We ran r2SCAN on Mn5SiB2 in I4/mcm and found that its largest atomic moment is 2.39 μB, its magnetisation is 1.39 T, its size of the spin polarisation at Fermi level is 45 % and its lead of parallel spins over the best other order is 56 meV per magnetic atom. As measured, Mn5SiB2 (I4/mcm) has a saturation moment per atom of 0.7664 μB (polycrystal, 5 K, SQUID magnetometry).

We ran r²SCAN+U on NiSiO4 in P1 and found that its largest atomic moment is 1.70 μB, its magnetisation is 0.05 T, its size of the spin polarisation at Fermi level is 100 % and its lead of parallel spins over the best other order is -34 meV per magnetic atom.

We ran r2SCAN on trigonal MnAl$_2$VSe$_5$ (manganese aluminum vanadium selenide) in No. 156 and found that its largest atomic moment is 4.33 μB, its magnetisation is 0.00 T and its lead of parallel spins over the best other order is -91.4 meV per magnetic atom.

We ran PBEsol on L21 Fe$_2$TiAl and found that its largest atomic moment is 0.57 μB, its magnetisation is 0.22 T, its size of the spin polarisation at Fermi level is 83 % and its lead of parallel spins over the best other order is 19 meV per magnetic atom. Measurements on Fe2TiAl (phase not stated) find a saturation moment per atom of 0.0275 μB (4.2 K).